{"formula": "RhCu6Au", "sg": "No. 63", "xc": "r²SCAN", "magnetization M [μB/atom]": 0.00}
{"formula": "MgTaB4", "sg": "No. 191", "xc": "PET-OMat, on slabs that it relaxed and DFT didn't", "average surface energy of the equilibrium crystal shape from slabs relaxed only with a machine-learning potential [J/m^2]": 2.01, "area fraction of the dominant facet family in the Wulff shape (slabs relaxed by MLIP only) [%]": 64, "Wulff shape flatness (slabs relaxed with an MLIP only)": 1.83, "elongation ratio of the Wulff construction (ML-potential-relaxed slabs, no DFT relaxation)": 1, "equilibrium morphology sphericity from slabs optimized solely with a machine learning force field": 0.88}
{"formula": "UAuBi2", "sg": "No. 129", "xc": "r²SCAN", "remark": "the magnetic order is undecided", "largest atomic magnetic moment [Bohr magnetons]": 2.62, "magnetic polarization J [T]": 0.29, "modulus of the electron spin polarization P(E_F) [%]": 46, "min(E_non-FM) − E_FM [meV per magnetic atom]": 0.0, "experiment": "saturation moment per atom = 0.3125 μB (1.8 K, spontaneous magnetization along the easy axis)"}
{"formula": "EuCd2Sb2", "sg": "No. 164", "xc": "r2SCAN+rVV10", "D_calc [g/cc]": 7.04, "ΔE vs. competing phases [meV/atom]": -48, "cohesive energy [eV atom⁻¹]": 2.75, "total density of states (TDOS) at E_F [per eV per atom]": 0.07}
{"formula": "HfSiAs", "sg": "P4/nmm", "xc": "GGA-PBEsol", "D_calc [g/cc]": 9.03, "total density of states (TDOS) at E_F [per eV per atom]": 0.32}
{"formula": "CdTe, doped with 10^19.5 cm⁻³ Cu and 10^19 cm⁻³ S, grown at 400 °C with anion share 1", "xc": "Our DFT code (r2SCAN)", "log₁₀ of the free-hole density n_h in cm⁻³": 18.82, "log10 of the compensating charge concentration in cm⁻³": 13.73, "thermodynamic supersaturation [eV]": -0.0846}
{"formula": "YTa5Ru4", "sg": "P4/mmm", "case": "no spin", "xc": "r²SCAN", "mean atomic volume [Å^3/atom]": 17.1}
{"formula": "1T-ZrS2", "sg": "P-3m1", "xc": "HSE06", "calculated band-gap energy [eV]": 1.67, "experiment": "band gap = 1.82 eV"}
{"formula": "Si: silicon with 1 B and 1 Sn added, and 3 Si removed, in charge state −1, structure 543c0b", "xc": "r²SCAN", "energy difference ΔE with respect to the starting configuration [eV]": -1.07}
{"formula": "SrGeCl4", "sg": "No. 4", "xc": "vdW-DF-cx", "magnetization M [μB/atom]": 0.00}
{"formula": "silver plumbite (Ag2PbO2)", "sg": "No. 15", "xc": "HSE06", "calculated minimum vertical gap between the valence and conduction bands [eV]": 2.51}
{"formula": "3R-niobium diselenide", "sg": "No. 160", "xc": "optB86b-vdW", "layer exfoliation energy [meV/Å²]": 28.0}
{"formula": "Ba in 30 nm of Ga25In11N36", "xc": "HSE06 multiphonon and radiative capture coefficients in Shockley-Read-Hall statistics", "log10 of the Shockley–Read–Hall lifetime [s]": -7.30}
{"formula": "Cd3Zn3(BO3)4", "sg": "R3", "xc": "r²SCAN", "mean atomic volume [Å^3/atom]": 11.5}
{"formula": "Ca2Co4Al9Si5", "sg": "No. 164", "xc": "r²SCAN", "calculated band-gap energy [eV]": 0.00}
{"formula": "MoS2, doped with 10^20.3 cm⁻³ Nb, grown at 700 °C with anion share 1", "xc": "VASP (PBEsol)", "remark": "in holes, at the solubility limit", "log10 of the doping limit in cm⁻³": 20.63}